Calculated properties

Task: estimate the DFT-PBEsol result for tetragonal ordered GaP<sub>0.75</sub>As<sub>0.25</sub> in #115 (biaxially strained by -2.4% in the (001) plane).
Answer: lowest optical phonon at the zone centre (negative if imaginary) 69.24 cm⁻¹

Task: estimate the DFT-PBE result for monoclinic ordered Mo<sub>0.375</sub>W<sub>0.625</sub>N in #12 (uniaxially strained by +1.2% along [001]).
Answer: lattice constant a 9.865 Å, lattice constant b 5.693 Å, lattice constant c 5.836 Å, density 13.37 g/cm³, mean distance to the nearest neighbour 2.191 Å and shortest distance from N to its first shell of neighbours 2.185 Å

Q: What does MACE-MPA-0 (machine-learned potential) give for hexagonal CdIn<sub>2</sub>HfO<sub>6</sub> in #187?
A: The lowest optical phonon at the zone centre (negative if imaginary) is -170.3 cm⁻¹.

Q: What does DFT-PBE give for tetragonal ordered GaP<sub>0.4</sub>As<sub>0.6</sub> in #119 (under biaxial strain of -2.4% in the (001) plane, other dimensions fixed)?
A: The computed smallest direct gap is 0.866 eV.
In the lab, unstrained GaP0.4As0.6 (alloy, F-43m) shows a band gap of 1.91 eV (300 K).

Q: What does r2SCANh give for trigonal ordered CdSe<sub>0.5</sub>Te<sub>0.5</sub> in #156?
A: The computed band gap is 1.16 eV.

Q: What does DFT-PBEsol give for cubic SrPbHf<sub>2</sub>O<sub>6</sub> in #225 (using the SrCaHf<sub>2</sub>O<sub>6</sub> cell parameters)?
A: The mean electron effective mass is 0.36 electron masses.

Task: estimate the WC result for a two-dimensional structure of ordered W<sub>0.5</sub>Mo<sub>0.5</sub>Se<sub>1.5</sub>Te<sub>0.5</sub> (remark: doubtful).
Answer: ionization potential 5.32 eV

Task: estimate the MACE-MPA-0 (machine-learned potential) result for cubic ordered AlAs<sub>0.25</sub>P<sub>0.75</sub> in #215 (under biaxial strain of +1.5% in the (111) plane, other dimensions fixed).
Answer: lowest optical phonon at the zone centre (negative if imaginary) 129.6 cm⁻¹

Q: What does DFT-PBE give for CaTiO2Se in P3m1?
A: The lowest optical phonon at the zone centre (negative if imaginary) is 143.6 cm⁻¹.

Q: What does PW91 give for Mg4TeSeS2 in Cm (remark: doubtful: it includes the strain energy of another functional's geometry)?
A: The formation energy is -1.26 eV per atom.

Q: What does DFT-r2SCAN give for tetragonal SrH<sub>2</sub>GeO<sub>4</sub> in #122?
A: The mean electron effective mass is 0.43 electron masses.

Task: estimate the PET-OMAD-S (machine-learned potential) result for rock-salt LiBr (at 20 GPa).
Answer: volume 14.3 Å³ per atom
Experiment gives LiBr (Fm-3m) at ambient pressure a volume of 20.81 Å³/atom (diffraction).

Q: What does SevenNet-0 (machine-learned potential) give for orthorhombic RuRhPtNi in #47?
A: The volume is 13.7 Å³ per atom.

Q: What does DFT (LDA) give for hcp Cu in P63/mmc (started as hcp)?
A: The density of states within about 0.2 eV of the Fermi level is 0.332 states/eV per atom and the mean Fermi velocity is 9.646 10⁵ m/s.

Q: What does DFT-PBEsol give for spinel MgCr<sub>2</sub>O<sub>4</sub> (remark: not the ground state)?
A: The volume is 10.4 Å³ per atom.
When it is measured, the volume is 10.32 Å³/atom (293 K, diffraction).

Task: estimate the DFT-PBE result for orthorhombic ordered Hf<sub>0.5</sub>Ti<sub>0.5</sub>GeO<sub>4</sub> in #71 (remark: without LO-TO splitting).
Answer: highest zone-center phonon frequency 788 cm⁻¹

Q: What does MACE-MPA-0 (machine-learned potential) give for hexagonal Y<sub>4</sub>P<sub>2</sub>Se<sub>3</sub> in #187?
A: The formation energy is -1.33 eV per atom.

Task: estimate the DFT-PBEsol result for Ti3Zr2N5 in R-3m.
Answer: computed band gap 0.00 eV

Task: estimate the r2SCAN+rVV10 result for RuO4 in C2/c (at 4 GPa).
Answer: hole mass (harmonic mean over directions) 1.674 m_e

Q: What does HSE06@PBE give for orthorhombic InGaAlAs<sub>3</sub> in #44?
A: The computed band gap is 1.21 eV.

Q: What does DFT (LDA) give for Ni3Cu3Sn2 in Pmm2 (+1.2% biaxial strain in the (001) plane)?
A: The volume is 12.8 Å³ per atom.

Task: estimate the SevenNet-l3i5 (machine-learned potential) result for Mg4TiSiO8 in P3m1.
Answer: elastic constant C44 48.44 GPa, Poisson's ratio (Hill average) 0.298, longitudinal speed of sound in a polycrystal 7.293 km/s, transverse speed of sound in a polycrystal 3.910 km/s and elastic Debye temperature 580.9 K

Q: What does DFT-PBEsol give for Zr2CoNiIn in Cmmm (+1.5% biaxial strain in the (001) plane, other dimensions held)?
A: The mean distance to the nearest neighbour is 2.656 Å, the shortest distance from Zr to its first shell of neighbours is 2.611 Å and the longest distance from Zr to its first shell of neighbours is 2.742 Å.

Task: estimate the PBE+D3(BJ) result for InB7N8 in Cm.
Answer: mean distance from the In site to its 3 nearest neighbours 2.150 Å

Q: What does DFT (LDA) give for monoclinic ordered MoSe<sub>0.25</sub>Te<sub>1.75</sub> in #6 (biaxially strained by +3% in the (001) plane)?
A: The mean electron effective mass is 0.76 electron masses.

Task: estimate the PBE+D3(BJ) result for trigonal ordered InSe<sub>0.75</sub>S<sub>0.25</sub> in #156.
Answer: formation energy -0.50 eV per atom

Task: estimate the MACE-MPA-0 (machine-learned potential) result for tetragonal CaPbTi<sub>2</sub>O<sub>6</sub> in #107 (remark: without LO-TO splitting).
Answer: highest zone-center phonon frequency 785 cm⁻¹

Task: estimate the DFT (LDA) result for trigonal ordered Sc<sub>0.25</sub>Al<sub>0.75</sub>N in #156.
Answer: mean electronic relative permittivity 5.306, long-wavelength refractive index (mean over directions) 2.303 and birefringence (extraordinary less ordinary index) -0.009

Task: estimate the DFT (LDA) result for orthorhombic ZrTi<sub>2</sub>CoSi<sub>4</sub> in #25.
Answer: formation energy -0.55 eV per atom

Task: estimate the DFT-PBE result for monoclinic AlIn<sub>2</sub>Ga<sub>3</sub>As<sub>6</sub> in #8 ([001]–[010] shear strain: +3.6%) (remark: doubtful: it includes the strain energy of another functional's geometry).
Answer: energy relative to the unstrained cell 3.919 meV/atom

Task: estimate the DFT-PBE result for tetragonal CaPbSn<sub>2</sub>O<sub>6</sub> in #123 (remark: doubtful).
Answer: hole mass (harmonic mean over directions) 1.753 m_e

Q: What does DFT-PBE give for Rh in Fd-3m?
A: The bulk modulus is 198 GPa.
Measurements on Rh (fcc, Fm-3m) find a bulk modulus of 276 GPa (298 K, annealed).